In the lab, W0.75Re0.25 (alloy, A2 (bcc), Im-3m) shows a Debye temperature of 351 K (calorimetric, low-temperature limit). We ran r2SCAN meta-GGA on ReW3 in P42/mmc, tetragonal and found that its elastic constant C33 is 611.3 GPa, its elastic constant C44 is 107.9 GPa, its Poisson's ratio (Hill average) is 0.314, its longitudinal speed of sound in a polycrystal is 5.156 km/s, its transverse speed of sound in a polycrystal is 2.686 km/s and its elastic Debye temperature is 356.6 K.
When delafossite copper gallium oxide is calculated with DFT (PBEsol), the elastic constant C33 is 497.3 GPa, the elastic constant C44 is 30.26 GPa, the Poisson's ratio (Hill average) is 0.335, the longitudinal speed of sound in a polycrystal is 6.305 km/s, the transverse speed of sound in a polycrystal is 3.138 km/s and the elastic Debye temperature is 472.2 K.
When unstrained GeO2 (P42/mnm) is measured, the C33 is 599.4 GPa (single crystal, ultrasonics). When unstrained GeO2 (rutile structure, P42/mnm) is measured, the C44 is 161.5 GPa (298 K). When unstrained GeO2 (rutile, P42/mnm) is measured, the Poisson's ratio is 0.256 (293 K, Hill average of single-crystal elastic constants, ultrasonic pulse) and the longitudinal speed of sound is 8.56 km/s (293 K, Hill average of single-crystal elastic constants, ultrasonic pulse). When argutite (germanium oxide) (+3% isotropic strain within the (001) plane) is calculated with DFT (PBEsol), the elastic constant C33 is 545.8 GPa, the elastic constant C44 is 122.6 GPa, the energy relative to the unstrained cell is 16.29 meV/atom, the mean in-plane stress, positive in tension is 8.823 GPa, the Poisson's ratio (Hill average) is 0.216 and the longitudinal speed of sound in a polycrystal is 7.429 km/s.
Experiment gives AlN (P63mc) a C33 of 390 GPa, a C44 of 118 GPa, a Poisson's ratio of 0.25 (hexagonal, ceramic), a Knoop hardness of 1200 kgf/mm² (wurtzite, 300 K), a longitudinal speed of sound of 10.4 km/s and a transverse speed of sound of 6333 m/s (wurtzite). When aluminum nitride is calculated with DFT (PBEsol), the elastic constant C33 is 357.4 GPa, the elastic constant C44 is 110.8 GPa, the Poisson's ratio (Hill average) is 0.253, the Vickers hardness (empirical estimate) is 18.02 GPa, the longitudinal speed of sound in a polycrystal is 10.54 km/s and the transverse speed of sound in a polycrystal is 6.061 km/s.
We ran DFT (PBEsol) on MgSe3Si in R-3, rhombohedral and found that its elastic constant C33 is 107.1 GPa, its elastic constant C44 is 26.56 GPa, its Poisson's ratio (Hill average) is 0.296, its longitudinal speed of sound in a polycrystal is 4.900 km/s, its transverse speed of sound in a polycrystal is 2.636 km/s and its elastic Debye temperature is 317.6 K.
As measured, unstrained ZnO (P63mc) has a C44 of 42.47 GPa (single crystal, 300 K), a Poisson's ratio of 0.358 (single crystal) and a longitudinal speed of sound of 6350 m/s. As measured, unstrained ZnO (wurtzite, P63mc) has a C33 of 209.5 GPa (298 K). When zinc(II) oxide (-0.5% isotropic strain within the (0001) plane) is calculated with DFT (PBEsol), the elastic constant C33 is 226.0 GPa, the elastic constant C44 is 34.35 GPa, the energy relative to the unstrained cell is 0.628 meV/atom, the mean in-plane stress, positive in tension is -1.032 GPa, the Poisson's ratio (Hill average) is 0.380 and the longitudinal speed of sound in a polycrystal is 5.927 km/s.
We ran DFT (PBEsol) on alpha-KHF2 in I4/mcm (at 8 GPa) and found that its elastic constant C33 is 83.87 GPa, its elastic constant C44 is 17.43 GPa, its Poisson's ratio (Hill average) is 0.367, its longitudinal speed of sound in a polycrystal is 5.718 km/s, its transverse speed of sound in a polycrystal is 2.623 km/s and its elastic Debye temperature is 393.7 K.
We ran DFT (PBEsol) on KLaTe2 in R-3m, rhombohedral and found that its elastic constant C33 is 37.23 GPa, its elastic constant C44 is 17.34 GPa, its Poisson's ratio (Hill average) is 0.259, its longitudinal speed of sound in a polycrystal is 3.149 km/s, its transverse speed of sound in a polycrystal is 1.796 km/s and its elastic Debye temperature is 177.3 K.
In experiments on LiAlO2 (phase not stated), the Debye temperature is 676 K (calorimetric, low-temperature heat capacity). When delta-lithium metaaluminate is calculated with DFT (PBEsol), the elastic constant C33 is 210.0 GPa, the elastic constant C44 is 164.6 GPa, the Poisson's ratio (Hill average) is 0.177, the longitudinal speed of sound in a polycrystal is 9.822 km/s, the transverse speed of sound in a polycrystal is 6.151 km/s and the elastic Debye temperature is 1016 K.
Experiment gives ZrB2 (P6/mmm) at ambient pressure a C33 of 436.1 GPa (single crystal, 300 K), a C44 of 247.5 GPa (single crystal, 300 K), a Poisson's ratio of 0.144 (298 K) and a Debye temperature of 585 K (calorimetric, low temperature, acoustic modes only convention, low-temperature heat capacity). We ran DFT (PBEsol) on AlB2-type zirconium diboride in P6/mmm, hexagonal (under 7.5 GPa) and found that its elastic constant C33 is 496.9 GPa, its elastic constant C44 is 289.4 GPa, its Poisson's ratio (Hill average) is 0.145, its longitudinal speed of sound in a polycrystal is 9.919 km/s, its transverse speed of sound in a polycrystal is 6.392 km/s and its elastic Debye temperature is 976.0 K.
We ran DFT (PBEsol) on ordered In0.5Al0.5N in R3m, rhombohedral and found that its elastic constant C33 is 344.9 GPa, its elastic constant C44 is 61.20 GPa, its Poisson's ratio (Hill average) is 0.300, its Vickers hardness (empirical estimate) is 11.30 GPa, its longitudinal speed of sound in a polycrystal is 6.913 km/s and its transverse speed of sound in a polycrystal is 3.693 km/s.
When Ni3SnIn2 in P-6m2 is calculated with DFT (PBEsol), the elastic constant C33 is 237.8 GPa, the elastic constant C44 is 58.23 GPa, the Drude plasma energy (mean over directions) is 4.813 eV, the Drude plasma energy (in the basal plane) is 3.066 eV, the Drude plasma energy (along c) is 7.120 eV and the resistivity times mean free path, ρλ (mean over directions) is 12.80 10⁻¹⁶ Ω m².